First-principles data

Q: What does MACE-MPA-0 (machine-learned potential) give for LaSc3As2P2 (Cmm2) ((2,2) superlattice)?
A: The bulk modulus is 83 GPa.

Task: estimate the r²SCAN result for Ti6GeSb (Amm2) ((1,1) superlattice).
Answer: density 5.945 g/cm³, mean distance to the nearest neighbour 2.729 Å, lattice constant a 4.652 Å, lattice constant b 5.521 Å, lattice constant c 10.48 Å and mean distance from Sb to its 12 nearest neighbours 2.890 Å

Task: estimate the PET-OMat-S (machine-learned potential) result for WMoRh2 (P4/mmm).
Answer: elastic constant C44 176.7 GPa, Poisson's ratio (Hill average) 0.278, longitudinal speed of sound in a polycrystal 5.809 km/s, transverse speed of sound in a polycrystal 3.222 km/s and elastic Debye temperature 434.8 K

Q: What does AM05 give for tetragonal BaO2?
A: The formation energy is -2.01 eV/atom.
As measured, it has a formation enthalpy of -634.2 kJ/mol (298 K, Kubaschewski thermochemical tables).

Q: What does revTPSS give for Sc3SiS2 (Immm) (remark: doubtful: it includes the strain energy of another functional's geometry)?
A: The formation energy is -1.61 eV/atom.

Task: estimate the HISS+SOC result for LaPd2SbAs (P4/nmm).
Answer: density of states within about 0.4 eV of the Fermi level 0.268 states/eV per atom

Task: estimate the MS-PBEl result for CsCl-type HfRh.
Answer: calculated band gap 0.00 eV
As measured, HfRh (phase not stated) has a band gap of 0 eV (a metal, no gap).

Q: What does r²SCAN give for Pd2Pb2SeS (Pc) ((2,2) superlattice)?
A: The density of states within about 0.4 eV of the Fermi level is 0.285 states/eV per atom.

Task: estimate the TM result for Sc3TiNiPt (P4/mmm) ((1,1) superlattice) (remark: doubtful: it includes the strain energy of another functional's geometry).
Answer: formation energy -0.47 eV/atom

Q: What does r2SCAN+SOC give for TaTiW2 (P4/mmm) (1 + 1 superlattice)?
A: The reflectance at 589 nm is 48.23 %, the refractive index at 589 nm is 2.665, the extinction coefficient at 589 nm is 2.676, the refractive index at 193 nm is 1.190 and the extinction coefficient at 193 nm is 3.155.

Task: estimate the GGA-PBEsol result for CoRhPt4 (Cmme) ((2,2) superlattice).
Answer: volume 14.1 Å³/atom

Q: What does HSE give for TaMo2 (Fd-3m)?
A: The calculated band gap is 0.00 eV.

Task: estimate the MS-B86bl result for HfTiCr4 (F-43m) (1 + 1 superlattice).
Answer: volume 13.8 Å³/atom

Task: estimate the r2SCAN+SOC result for CaLaTeSe (P4/mmm) ((3,3) superlattice).
Answer: density of states within about 0.4 eV of the Fermi level 0.387 states/eV per atom

Task: estimate the DFT-LDA result for Mg2YLuAu4Zn4 (P2/m) ((1,1) superlattice).
Answer: density of states within about 0.4 eV of the Fermi level 0.438 states/eV per atom

Q: What does PET-OMat-S (machine-learned potential) give for Pd4Al3Ga3 (P2/c) ((2,2) superlattice)?
A: The volume is 16.6 Å³/atom.

Q: What does DFT-LDA give for Ba3SSe2 (P-3m1) (remark: doubtful: it includes the strain energy of another functional's geometry)?
A: The formation energy is -2.11 eV/atom.

Q: What does GGA-PBEsol give for CdHgAs2P2 (C222) ((2,2) superlattice)?
A: The formation energy is 0.00 eV/atom.

Task: estimate the vdW-DF result for NbMoC2 (P63/mmc).
Answer: volume 11.4 Å³/atom

Task: estimate the rSCAN result for Hf2CuPd (P4mm) ((1,1) superlattice).
Answer: density of states within about 0.4 eV of the Fermi level 0.495 states/eV per atom

Task: estimate the HSE12 result for Nb2Mo2C3 (R-3m) ((2,2) superlattice).
Answer: density of states within about 0.4 eV of the Fermi level 0.328 states/eV per atom

Q: What does DFT-LDA give for Zr3AlC (Pm-3m) (remark: doubtful: it includes the strain energy of another functional's geometry)?
A: The formation energy is -0.56 eV/atom.

Q: What does PBEsol+SOC give for PtTe (P6_3/mmc)?
A: The density of states within about 0.4 eV of the Fermi level is 0.564 states/eV per atom.

Task: estimate the r²SCAN result for ZrTiSi (Pma2) ((2,2) superlattice).
Answer: formation energy -0.63 eV/atom